Computed values

Formula  Symmetry  Case  Theory  Remark  Result  observed
MoReO6  P4mm  -  PET-MAD-S 1.6 (machine-learned potential)  -  frequency of the lowest Γ-point optical mode (negative values denote imaginary frequencies) -29.30 cm⁻¹  -
NiCo4Ge  P-6m2  under 7.5 GPa  PBEsol  -  magnetic moment per atom 0.8 μB/atom  -
SiSn  Pmma  -3% uniaxial strain along [010]  LDA  -  volume per atom 26 Å^3/atom  -
ordered Zr0.25Ti0.75Si  Pm  under 8 GPa  r²SCAN  -  cell length a 5.012 Å; unit-cell parameter b 3.623 Å; lattice constant c 6.526 Å; volumetric mass density 4.865 g/cc; mean NN distance 2.469 Å; d_min(Ti–first shell) 2.525 Å  -
In3As2Sb  Cm  -  PBEsol  -  volume per atom 30 Å^3/atom  -
K2FeCoSe4  C2  -2.4% biaxial strain in the (001) plane  PBEsol  -  density of states within about 0.2 eV of the Fermi energy 0.479 states/eV per atom; spin polarisation of the electronic states near the Fermi level 84.32 %; maximum local spin moment 2.690 μ_B  -
BiLiCl4  -  ultrathin sheet, both in-plane lattice constants changed by +1.5%  PBEsol  -  E_vac − E_VBM 7.6 eV  -
ordered Cd0.25Zn0.75S0.5Se0.5  P3m1  -  vdW-DF2  -  formation energy -0.9 eV atom⁻¹  -
VWC2  Pmm2  -2.25% isotropic strain within the (100) plane  PET-MAD-S 1.6 (machine-learned potential)  -  volume per atom 9 Å^3/atom  -
ordered TaGe0.5Sn0.5  P3m1  -  rVV10  -  density of states within about 0.2 eV of the Fermi energy 0.533 states/eV per atom; average Fermi velocity 4.394 10⁵ m/s  -
InGa2AlO6  R3  R3 order with 50% unlike pairs  HSE06@PBE  -  calculated bandgap 3.9 eV  -
hcp nickel  P63/mmc  moments aligned ferromagnetically  PBEsol  -  volume per atom 10 Å^3/atom  Ni (Fm-3m): volume 10.94 Å³/atom (293 K, diffraction)
NbLuP2I2  Pm  +3% isotropic strain within the (100) plane  LDA  doubtful  directionally averaged hole effective mass (harmonic mean) 1.793 m0  -
LiCsO  Cmcm  -  PBE+U+D3  -  directionally averaged hole effective mass (harmonic mean) 2.548 m0; VRH shear modulus G 4.54 GPa; Young's modulus (Voigt–Reuss–Hill average) 12.72 GPa; Poisson's ratio (Voigt–Reuss–Hill average) 0.401; polycrystalline longitudinal elastic wave velocity vl 2.868 km s⁻¹  -
HgCdZnSe3  P3m1  -  PBEsol  -  formation energy -0.5 eV atom⁻¹  -
WMoP2I2  P-6m2  -  PBE+D3(BJ)  -  calculated bandgap 0.0 eV  -
Cu3In  Pm-3m  on the lattice of Cu3Ge  PBEsol  -  density of states within about 0.2 eV of the Fermi energy 0.261 states/eV per atom; average Fermi velocity 12.34 10⁵ m/s; VRH shear modulus G 60.99 GPa; Young's modulus (Voigt–Reuss–Hill average) 167.4 GPa; C11 253.4 GPa; C12 201.4 GPa  -
β-silicon nitride  P63/m  input structure in space group P63/m  MACE-MPA-0 (machine-learned potential)  -  volume per atom 11 Å^3/atom  volume 10.39 Å³/atom (200 K, diffraction)
BiRbF4  R-3m  -  LDA  -  volume per atom 17 Å^3/atom  -
SnHfO4  P-4m2  -  PBEsol  -  calculated lowest direct band-gap energy E_dir 1.804 eV  -
Pd2GeAl  C222  with the lattice vectors of Pd2GeSi  PBEsol  -  mean NN distance 2.500 Å; ⟨dNN⟩ (Al site, 4-fold coordination) 2.499 Å  -
rock salt strontium selenide  -  -  r²SCAN  -  volume per atom 31 Å^3/atom  volume 30.23 Å³/atom (diffraction)
Ba2AgAuBi2  P-6m2  -3% uniaxial strain along [0001]  PET-OMat-S (machine-learned potential)  -  frequency of the lowest Γ-point optical mode (negative values denote imaginary frequencies) 11.60 cm⁻¹  -
ordered GeS0.25Te0.75  Pm  -1% strain applied along the [001] axis  HSE06  -  calculated lowest direct band-gap energy E_dir 0.750 eV  -